Within DFT-LDA, neutral Li in an interstitial position in cubic Ba<sub>2</sub>ZrSnO<sub>6</sub> [Fm-3m, #225] (40-site supercell, all Δμ = 0 relative to the elemental phases) (remark: doubtful: it includes the strain energy of another functional's geometry) is found to have a formation energy E<sub>f</sub> of 2.10 eV.
Within GGA-PBEsol, a Pb substitutional on Ge (site 3 of 3) in tetragonal Y<sub>2</sub>Pt<sub>3</sub>AlGe<sub>4</sub> [P-4m2, #115] (substituted fraction x = 1/16) is found to have a substitutional energy of 1.63 eV.
monoclinic MoVS<sub>4</sub> [Cm, #8] was studied in HSE06+D3(BJ), where its electronic DOS in a window of about ±0.2 eV centered on the Fermi energy equals 0.299 states/eV per atom.
Within BLYP, monoclinic TaCrMo<sub>4</sub>C<sub>4</sub> [P2/m, #10] is found to have a calculated band gap of 0.00 eV.
Within HSE, As substituting for Ge in Hf3Zr2Ge3 [P63/mcm] (1 in 12) is found to have an electronic DOS in a window of about ±0.4 eV centered on the Fermi energy of 0.386 states/eV per atom.
Within r2SCAN+D3(BJ)-ATM, SrIn2P2 [R-3m] is found to have a mean atomic volume of 26.1 A^3/atom. Experiment gives SrIn2P2 (P63/mmc) a volume of 25.86 Å³/atom (90 K, diffraction).
orthorhombic Mn<sub>2</sub>GaB<sub>2</sub> [Cmmm, #65] was studied in r²SCAN (remark: doubtful: the cells may be in different spin or electronic states, so their differences needn't come from the stated change), where its electronic DOS in a window of about ±0.4 eV centered on the Fermi energy equals 0.548 states/eV per atom, its spin polarisation of the electronic states near the Fermi level equals -31.31 % and its maximum local spin moment equals 2.370 μ_B.
monoclinic TiSb<sub>3</sub>P [Pm, #6] was studied in SevenNet-0 (machine-learned potential), where its G<sub>VRH</sub> equals 13.32 GPa, its modulus of elasticity (Hill average) equals 37.33 GPa, its largest normal-mode wavenumber at the simulation cell's Brillouin-zone center equals 316.7 cm-1, its ν<sub>VRH</sub> equals 0.402, its aggregate compressional wave velocity V<sub>P</sub> equals 3.599 km/s and its transverse acoustic velocity v<sub>T</sub> in polycrystalline form equals 1.459 km/s.
Within r2SCAN+D3(BJ), a sheet of GaSF [Pnnm] (1 layer) is found to have an E<sub>vac</sub> − E<sub>VBM</sub> of 8.81 eV.
orthorhombic ordered Mg<sub>0.5</sub>Cd<sub>0.5</sub>S [Pna2<sub>1</sub>, #33] was studied in HSE, where its mean atomic volume equals 24.0 A^3/atom.
hexagonal PbCdSe<sub>2</sub> [P6<sub>3</sub>mc, #186] was studied in GGA-PBEsol, where its mean atomic volume equals 29.4 A^3/atom.
a (110)-oriented cubic K<sub>2</sub>NaCrH<sub>6</sub> surface [Fm-3m, #225] (11.4 Å thick layer) was studied in GAM, where its electron affinity (EA) equals 2.53 eV.
tetragonal NbW<sub>3</sub>Mo<sub>2</sub> [P4/mmm, #123] was studied in HSE, where its calculated band gap equals 0.00 eV.
a (001)-oriented orthorhombic Pt<sub>4</sub>In surface [Imma, #74] (13.9 Å thick layer) was studied in HSE, where its electron work function equals 4.56 eV.
A Bi substitutional on Zn (site 1 of 2) in monoclinic Zn<sub>3</sub>Ta<sub>2</sub>O<sub>8</sub> [C2/c, #15] (substituted fraction x = 1/6) was studied in MGGAC, where its calculated widest gap in the density of states around E<sub>F</sub> equals 2.744 eV and its calculated energy gap between occupied and unoccupied states equals 0.657 eV. Experiment gives undoped Zn3Ta2O8 (C2/c) a band gap of 4.5 eV (powder, UV-Vis diffuse reflectance).
A nanosheet of rhombohedral Na<sub>2</sub>PdCl<sub>6</sub> [R-3, #148] (2 monolayers) was studied in TASK, where its electron affinity (EA) equals 6.05 eV.
Within HSE, a (110)-oriented cubic SrTl surface [Pm-3m, #221] (11.4 Å thick layer) is found to have an electron work function of 2.94 eV.
a (11-20)-oriented rhombohedral Cr<sub>2</sub>TaNbC<sub>4</sub> surface [R-3m, #166] (7.7 Å thick layer) was studied in HISS, where its electronic DOS in a window of about ±0.2 eV centered on the Fermi energy equals 0.241 states/eV per atom, its spin polarisation of the electronic states near the Fermi level equals 38.92 % and its maximum local spin moment equals 2.823 μ_B.
Within PBEsol+DMFT, a (101)-oriented tetragonal BaRuP surface [P4/nmm, #129] (7.4 Å thick layer) is found to have a max. long-lived d moment (PM state) of 0.107 μ_B, a largest unscreened (instantaneous) d-shell local moment of 1.431 μ_B and a mass enhancement m*/m of 1.075.
a (10-10)-oriented rhombohedral Ba<sub>2</sub>PrSbO<sub>6</sub> surface [R-3, #148] (3.5 Å thick layer) was studied in PBEsol+SOC, where its electron affinity (EA) equals 3.17 eV.
A N substitutional on O (next to 2 Bi and 1 In) in monoclinic InBiO<sub>4</sub> [P2/c, #13] (substituted fraction x = 1/16) was studied in HSE (remark: doubtful: it includes the strain energy of another functional's geometry), where its substitutional energy equals 4.38 eV.
Within OFR2, a neutral vacancy on the W sublattice in monoclinic YWO<sub>4</sub> [C2/c, #15] (simulation box of 24 atoms) is found to have an electronic DOS in a window of about ±0.4 eV centered on the Fermi energy of 0.439 states/eV per atom.
Within HSE, a Sc substitutional on Y in zircon-type YVO<sub>4</sub> (substituted fraction x = 1/6) is found to have a substitutional energy of 1.17 eV.
Within PBEsol+DMFT, Fe substituting for Mn in TiMnO4 [I-4m2] (1 in 5) is found to have a max. long-lived d moment (PM state) of 3.714 μ_B and a largest unscreened (instantaneous) d-shell local moment of 3.849 μ_B.
Within r²SCAN, a neutral N-on-C antisite in a sheet of CoC<sub>4</sub>N<sub>2</sub>H<sub>4</sub>Cl<sub>2</sub> (simulation box of 26 atoms) (remark: doubtful) is found to have an E<sub>vac</sub> − E<sub>VBM</sub> of 4.97 eV.
A neutral vacancy on the As sublattice (site 5 of 5) in tetragonal ordered In<sub>0.25</sub>Al<sub>0.75</sub>As [P-4m2, #115] (32-site supercell, all Δμ = 0 relative to the elemental phases) was studied in DFT-LDA (remark: doubtful: it includes the strain energy of another functional's geometry), where its formation energy E<sub>f</sub> equals 3.93 eV.
Y2Ir2O7 [Fd-3m] was studied in SevenNet-l3i5 (machine-learned potential), where its aggregate compressional wave velocity V<sub>P</sub> equals 5.927 km/s, its transverse acoustic velocity v<sub>T</sub> in polycrystalline form equals 3.002 km/s and its Debye temperature derived from elastic moduli equals 434.0 K.
Within DFT-LDA, CsBrF6 [R-3m] is found to have a calculated widest gap in the density of states around E<sub>F</sub> of 3.845 eV and a calculated energy gap between occupied and unoccupied states of 3.845 eV.
Within sX-LDA, a (11-20)-oriented trigonal PbCdSnS<sub>3</sub> surface [P3m1, #156] (8.1 Å thick layer) is found to have an E<sub>vac</sub> − E<sub>VBM</sub> of 5.17 eV.
Within WC, tetragonal VO [P4/nmm, #129] is found to have an electronic DOS in a window of about ±0.2 eV centered on the Fermi energy of 0.738 states/eV per atom and a ⟨v<sub>F</sub>⟩ of 3.501 10⁵ m/s.
a (001)-oriented monoclinic MgAg<sub>3</sub>ZnGa surface [P2<sub>1</sub>/m, #11] (8.9 Å thick layer) was studied in r2SCAN+SOC, where its surface energy per unit area equals 0.74 J m-2.
A neutral vacancy on the Al sublattice (site 2 of 5) in tetragonal ordered LaGa<sub>0.5</sub>Al<sub>3.5</sub> [P-4m2, #115] (simulation box of 30 atoms) was studied in MS1, where its electronic DOS in a window of about ±0.4 eV centered on the Fermi energy equals 0.438 states/eV per atom.